First-principles data

According to RS-DDH, tetragonal ThNI (P4/nmm, tetragonal) has a calculated VBM–CBM gap of 3.9 eV.
At the SCAN level, monoclinic Fe2Y2CSi2 (C2/m, monoclinic) shows a calculated VBM–CBM gap of 0.0 eV. In the lab, Fe2Y2CSi2 (C2/m) shows a band gap of 0 eV (a metal, no gap).
At the hybrid DFT (HSE06) level, YAgOSe (R-3m) shows a calculated VBM–CBM gap of 1.6 eV.
At the SCAN+rVV10 level, CaCuO2 (Cmmm) shows a calculated VBM–CBM gap of 0.0 eV. In experiments on CaCuO2 (P4/mmm), the band gap is 1.5 eV.
According to hybrid DFT (HSE06), hexagonal Zn2Ag3La (P6_3/mmc, hexagonal) has a calculated VBM–CBM gap of 0.0 eV.
According to hybrid DFT (HSE06), tetragonal Pt6CrV (P4/mmm, tetragonal) has a calculated VBM–CBM gap of 0.0 eV.
According to DD-RSH-CAM, orthorhombic Li4GeO4 (Cmcm, orthorhombic) has a calculated VBM–CBM gap of 8.4 eV.
At the hybrid DFT (HSE06) level, a (10-10)-oriented surface of hexagonal Al3IrHf3Si2 (P-62m, hexagonal) (5.7 Å film) shows a calculated VBM–CBM gap of 0.0 eV.
According to B3PW91, tetragonal PtSe (P4_2/m, tetragonal) has a calculated VBM–CBM gap of 1.3 eV.
At the HSE12 level, a thin (11-20)-oriented layer of Pd2ZrLaSb2 (about 9 Å thick (on the ordered crystal's own axes), with Gd for the outermost La) shows a calculated VBM–CBM gap of 0.0 eV.
At the hybrid DFT (HSE06) level, orthorhombic WV2MnO8 (Cmmm, orthorhombic) shows a calculated VBM–CBM gap of 0.0 eV.
According to DFT (PBEsol), the (100) surface of GaAl4N2P3 (I-4m2) (5.4 Å film) has a calculated VBM–CBM gap of 0.0 eV.
At the HISS level, trigonal Hf2TeS3 (P-3m1, trigonal) shows a calculated VBM–CBM gap of 1.0 eV.
According to DFT (r2SCAN), a (100)-oriented surface of tetragonal Sn4CdSe5 (I4/mmm, tetragonal) (8.4 Å film) has a calculated VBM–CBM gap of 1.1 eV.
At the WC level, tetragonal ZnCu2Sc2 (P4/mbm, tetragonal) shows a calculated VBM–CBM gap of 0.0 eV.
According to hybrid DFT (HSE06), the (11-20) surface of V3Ru4Zn (R-3m) (8.4 Å film) has a calculated VBM–CBM gap of 0.0 eV.
According to hybrid DFT (HSE06), tetragonal La2Mg5Ca (I4/mmm, tetragonal) has a calculated VBM–CBM gap of 0.0 eV.
At the DFT (r2SCAN) level, the (100) surface of Ta2NbW5 (I4/mmm) (11.3 Å film) shows a calculated VBM–CBM gap of 0.0 eV.
At the hybrid DFT (HSE06) level, the (11-20) surface of Al2B2P3As (P3m1) (8.8 Å film) shows a calculated VBM–CBM gap of 1.5 eV.
According to hybrid DFT (HSE06), monoclinic Be2MgS3 (Cc, monoclinic) has a calculated VBM–CBM gap of 4.1 eV.
At the r²SCAN+rVV10 level, a (100)-oriented surface of orthorhombic Zn2Cd3S3Se2 (Imm2, orthorhombic) (4.0 Å film) shows a calculated VBM–CBM gap of 2.4 eV.
At the B1WC level, tetragonal Na2KCsSe2 (P4mm, tetragonal) shows a calculated VBM–CBM gap of 2.9 eV.
At the r²SCAN+SOC level, Ta5W4Pt (P4/mmm) shows a calculated VBM–CBM gap of 0.0 eV.
According to DFT (LDA), hexagonal NiHf2AsP (P6_3/mmc, hexagonal) has a calculated VBM–CBM gap of 0.0 eV.